Calculated properties

* Hf2PtGa (Pmmm, No. 47): MACE-MPA-0 (machine-learned potential) volume 18.2 Å³ per atom
* Cd2MgZnO4 (P-4m2, No. 115), periodic 2/2 multilayer: MACE-MPA-0 (machine-learned potential) volume 14.5 Å³ per atom
* ZrC (P63/mmc): PBEsol volume 12.7 Å³ per atom [expt.: ZrC (Fm-3m): volume 12.98 Å³/atom (298 K, diffraction)]
* MnFeNi2 (I-4m2, No. 119): MACE-MPA-0 (machine-learned potential) (remark: not the ground state) volume 11.6 Å³ per atom
* L12-ordered Fe3Pt: PBEsol volume 12.4 Å³ per atom [expt.: volume 12.97 Å³/atom (diffraction)]
* WSeS (R3m), 4 + 4 superlattice: GFN1-xTB (tight binding) volume 17.9 Å³ per atom
* cubic lanthanum aluminum oxide: MACE-MPA-0 (machine-learned potential) volume 11.1 Å³ per atom [expt.: volume 11.11 Å³/atom (diffraction)]
* Ga2AlInP4 (P2221), 2 + 2 superlattice: GFN1-xTB (tight binding) volume 22.9 Å³ per atom
* Zr3CN (R3m): LDA volume 14.4 Å³ per atom
* Cu3RhN (Pm-3m, No. 221): MACE-MPA-0 (machine-learned potential) volume 11.5 Å³ per atom
* BaSrMn2O6 (P-3m1, No. 164), periodic 2/2 multilayer: PBE (remark: not the ground state) volume 13.5 Å³ per atom
* SnGeS3Se (P3m1, No. 156), periodic 2/2 multilayer: optB88-vdW volume 22.9 Å³ per atom
* Cd3ZnS2TeSe (Pm, No. 6), periodic 2/2 multilayer: WC volume 26.8 Å³ per atom
* AgAuPdSn (Pmn21, No. 31): rSCAN volume 17.8 Å³ per atom
* Mg2SnGeO6 (Pm, No. 6), periodic 2/2 multilayer: rigid-ion Morse (force field) volume 11.5 Å³ per atom
* palladium (Pd): PBE volume 15.3 Å³ per atom [expt.: volume 14.75 Å³/atom (diffraction)]